First-principles data

| Compound | Space group | Case | Functional | Remark | Result | measured |
|---|---|---|---|---|---|---|
| ordered SrZr₀.₅Ti₀.₅O₃ | P4/mbm, No. 127 | - | GGA-PBE | - | total energy with respect to the I4/m-ordered phase 2.718 meV atom⁻¹ | - |
| ZrNBr | - | isolated sheet, isotropic in-plane strain of -2% | RPBE | - | CBM depth below vacuum 4.53 eV | - |
| NiO | P4₂/mmc, No. 131 | [100] axis strained uniaxially by +2% | GGA-PBEsol | - | E_strained − E_unstrained 2.570 meV atom⁻¹; tension-positive uniaxial stress 4.462 GPa | - |
| ordered In₀.₇₅Al₀.₂₅P₀.₈₇₅As₀.₁₂₅ | P3m1, No. 156 | - | GGA-PBEsol | - | atomic volume 24.4 Å³/atom | - |
| B₂NP | P3m1, No. 156 | [11̄00] axis strained uniaxially by -0.5% | GFN1-xTB (tight binding) | - | E_strained − E_unstrained 0.292 meV atom⁻¹; tension-positive uniaxial stress -2.102 GPa | - |
| ordered Na₀.₇₅Li₀.₂₅S | P3m1, No. 156 | -1% (0001) biaxial strain | GGA-PBEsol | - | atomic volume 20.0 Å³/atom | - |
| Ba2NbTiO6 | P4/mmm | +2% biaxial strain in the (110) plane | PET-OMAD-S (machine-learned potential) | - | E_strained − E_unstrained 10.71 meV atom⁻¹; average in-plane normal stress (+ tensile, − compressive) 6.358 GPa | - |
| BeAu2 | I4/mmm | - | revPBE | - | density of states within about 0.2 eV of the Fermi energy 0.245 states/eV per atom; mean carrier speed at the Fermi energy 11.14 10⁵ m/s | - |
| MgZnSn4O10 | Amm2 | - | rigid-ion Morse (force field) | without LO-TO splitting | highest Γ-point phonon frequency 834 1/cm | - |
| ZnSe | - | - | GGA-PBEsol | doubtful | mean electronic dielectric constant ε∞ 7.440; n∞ (orientational average) 2.728 | electronic permittivity 5.9 (cubic), refractive index 2.44 (at 2000 nm, 298 K) |
| ordered SnZr₀.₅Ti₀.₅O₃ | R3m, No. 160 | - | SevenNet-l3i5 (machine-learned potential) | - | bulk modulus B 105 GPa | - |
| NiCu2Li | P4/mmm | - | r²SCAN | without LO-TO splitting | highest Γ-point phonon frequency 455 1/cm | - |
| Fe₆PdNi | P4/mmm, No. 123 | - | EAM (force field) | doubtful: it relaxed to a cell whose proportions differ from the given one's by over 8% | bulk modulus B 171 GPa | - |
| CsCl-type MnHg | Pm-3m | - | DFT-LDA | - | density of states within about 0.4 eV of the Fermi energy 0.657 states/eV per atom; largest single-site spin moment (m_max) 3.760 μB | ordered moment 3.7 μB (powder, for Mn, neutron diffraction) |
| Cs₂LiBiBr₆ | P4/mmm, No. 123 | - | SevenNet-0 (machine-learned potential) | without LO-TO splitting | highest Γ-point phonon frequency 173 1/cm | - |
| SiO₂ | P6₃22, No. 182 | -1.2% (0001) biaxial strain | GGA-PBEsol | - | harmonic average of the effective mass of holes over crystal directions 1.681 m_e; E_strained − E_unstrained 0.972 meV atom⁻¹; average in-plane normal stress (+ tensile, − compressive) -0.705 GPa | - |
| ordered MnS₀.₅Se₀.₅ | R3̄m, No. 166 | (0001) biaxial strain, ε∥ = +4.5%, ε⊥ = 0 | SevenNet-0 (machine-learned potential) | - | frequency of the lowest Γ-point optical mode (negative values denote imaginary frequencies) 93.85 1/cm | - |
| ordered Mg₀.₇₅Zn₀.₂₅O | Cmmm, No. 65 | ε = -2.4% along [010], all other strain components zero | GGA-PBEsol | - | E_strained − E_unstrained 5.317 meV atom⁻¹; tension-positive uniaxial stress -7.765 GPa | - |
| cubic Nb₃Sn | - | - | PET-OMat-S (machine-learned potential) | - | atomic volume 18.9 Å³/atom | volume 18.64 Å³/atom (diffraction) |
| Li₃Bi | P6₃/mmc, No. 194 | - | GGA-PBE | - | bulk modulus B 26 GPa | - |
| Sr3ZrHfTiO9 | Amm2 | at 10 GPa | DFT-LDA | - | cell parameter a 3.941 Å; cell length b 5.574 Å; lattice constant c 16.82 Å; volumetric mass density 6.510 g/cm³; mean nearest-neighbor separation 2.072 Å; minimum first-shell distance around Zr 1.987 Å | - |
| ordered Sn₀.₂₅Si₀.₇₅O₂ | Immm, No. 71 | - | GGA-PBEsol | - | harmonic average of the effective mass of holes over crystal directions 1.373 m_e | - |
| Li₂FeC₂O₆ | P2₁/c, No. 14 | - | PBE+U | - | atomic volume 13.4 Å³/atom | - |
| SrCa₂F₆ | I4/mmm, No. 139 | -2% (001) biaxial strain | GGA-PBE | - | CBM effective mass 0.58 m_e | - |